Computed values

GGA-PBE run on Co2PtNi (C2/m) finished: magnetization M = 1.10 μB per atom
GGA-PBEsol run on ordered SnSe0.5Te0.5 (R-3m, No. 166), at 1.5 GPa finished: V/N = 27.8 Å³/atom
AM05 run on Al1 Cl12 K4 Ta1 (R-3m, No. 166), (10-10) biaxial strain, ε_∥ = +2.4%, ε_⊥ = 0 (remark: doubtful) finished: electron effective mass = 1.82 m_e
GGA-PBE run on alpha-Ti, biaxially strained by +2.4% in the (0001) plane finished: N(E) within ~0.2 eV of E_F = 1.123 states/eV per atom, Fermi-surface average of v_F = 2.634 10⁵ m/s, energy relative to the unstrained structure = 11.68 meV/atom, mean in-plane stress σ_∥ (positive = tensile) = 4.291 GPa
MS2 run on ZnSiN2 (R3m) finished: electron effective mass = 0.23 m_e
GGA-PBEsol run on C2 La6 Si1 Zn1 (P4/mmm, No. 123) finished: ρ = 6.010 g/cc, average nearest-neighbour interatomic distance = 2.748 Å, unit cell dimension a = 5.081 Å, unit-cell edge length c = 10.18 Å, average distance from the Si site to its 12 nearest neighbors = 3.569 Å
GGA-PBE run on PtPI, sheet, +2% biaxial strain in its plane (remark: doubtful) finished: electron affinity (EA) = 3.98 eV
DFT-LDA run on anti-NiAs-type NbN finished: V/N = 10.3 Å³/atom [experimental value: volume = 10.55 Å³/atom (diffraction)]
HSE run on Co1 Cr1 I2 S2, sheet finished: highest spin magnetic moment among all atomic sites = 3.046 Bohr magnetons
PET-OMAD-S (machine-learned potential) run on ordered GeS0.2Te0.8 (Cm, No. 8), biaxially strained by +2.4% in the (001) plane finished: energy relative to the unstrained structure = 5.024 meV/atom, mean in-plane stress σ_∥ (positive = tensile) = 1.322 GPa
PET-OMat-S (machine-learned potential) run on Ta1 W4 (Fmmm, No. 69) finished: wavenumber of the lowest-lying optical phonon at the Brillouin zone centre (negative if imaginary) = 76.28 cm-1
PBE+D4 run on cubic SbK3 (Fm-3m, No. 225) finished: V/N = 38.4 Å³/atom [experimental value: volume = 38.29 Å³/atom (diffraction)]